Computed values

We ran GGA-PBE on NiSiSb (Pbca) and found that its largest on-site spin moment is 0.000 Bohr magnetons.

When O3-KCrS2 (-1.2% (0001) biaxial strain) is calculated with DFT-LDA, the largest on-site spin moment is 2.899 Bohr magnetons. Measurements on unstrained KCrS2 (R-3m) find an ordered moment of 3.04 μB (powder, for Cr, neutron diffraction).

When InMnF4 (I4/mcm) is calculated with PBE+U, the largest on-site spin moment is 3.870 Bohr magnetons.

When MnFeAl4O8 (I-4m2) is calculated with r2SCAN meta-GGA, the largest on-site spin moment is 4.460 Bohr magnetons.

When NaCrO2 (R-3m) is calculated with GGA-PBE, the largest on-site spin moment is 2.428 Bohr magnetons.

We ran LDA+U on SrTi2B2O7 (R32) (ε_[11-20] = +3%, uniaxial) and found that its largest on-site spin moment is 0.950 Bohr magnetons.

We ran r2SCAN meta-GGA on CaCr2Nb2O9 (Aea2) and found that its largest on-site spin moment is 2.910 Bohr magnetons.

When W2V2SeTe7 (P3m1) (lattice parameters set to W2Mo2SeTe7 values) is calculated with r2SCAN meta-GGA, the largest on-site spin moment is 1.175 Bohr magnetons.

We ran GGA-PBE on Y2Ni3Si5 (Ibam) and found that its largest on-site spin moment is 0.000 Bohr magnetons.

We ran PBE+U on LiCuVF6 (P321) and found that its largest on-site spin moment is 1.750 Bohr magnetons.

We ran r2SCAN meta-GGA on La2NiSiO6 (P-1) and found that its largest on-site spin moment is 1.665 Bohr magnetons.

When Mg4Fe6O13 (Fmm2) is calculated with r2SCAN meta-GGA, the largest on-site spin moment is 3.960 Bohr magnetons.

We ran r2SCAN meta-GGA on O'3-NaNiO2 and found that its largest on-site spin moment is 0.867 Bohr magnetons. Measurements on it find an ordered moment of 1 μB (monoclinic Jahn-Teller distorted layered structure, powder, for Ni, neutron diffraction).

When thiospinel Sc2MnS4 (ε_[001] = -0.8%, uniaxial) is calculated with PW91, the largest on-site spin moment is 4.486 Bohr magnetons. In the lab, unstrained Sc2MnS4 (cubic spinel, Fd-3m) shows an ordered moment of 5.27 μB (single crystal, for Mn, 1.38 K, single-crystal neutron diffraction refinement).

We ran RPBE on LiSrTiH6 (F-43m) (ε_[111] = -1%, uniaxial) and found that its largest on-site spin moment is 0.722 Bohr magnetons.

When CsKMnH6 (F-43m) is calculated with SCAN, the largest on-site spin moment is 3.040 Bohr magnetons.

We ran DFT-LDA on Mn4Al11 (P-1) and found that its largest on-site spin moment is 0.922 Bohr magnetons.

We ran r2SCAN meta-GGA on Rb3Co2Ta3O12 (P-62m) and found that its largest on-site spin moment is 2.810 Bohr magnetons.

When CoZnO2 (P3m1) (+1.2% (0001) biaxial strain) is calculated with GGA-PBEsol, the largest on-site spin moment is 2.517 Bohr magnetons, the strain-induced change in total energy is 1.954 meV/atom and the average in-plane stress (tensile positive) is 2.159 GPa.

When Fe2HgN2O8 (Fddd) is calculated with r2SCAN meta-GGA, the largest on-site spin moment is 3.650 Bohr magnetons.

When CdCrF4 (I4/mcm) (strained +1.5% in shear between [110] and [001]) is calculated with LDA+U, the largest on-site spin moment is 3.764 Bohr magnetons.

When YMn4Cu3O12 (Im-3) is calculated with PBE+U, the largest on-site spin moment is 3.740 Bohr magnetons.

When RbCr3F10 (Pmma) is calculated with PBE+U, the largest on-site spin moment is 2.910 Bohr magnetons.

We ran LAK on VCuI2F (P2/m) and found that its largest on-site spin moment is 2.663 Bohr magnetons.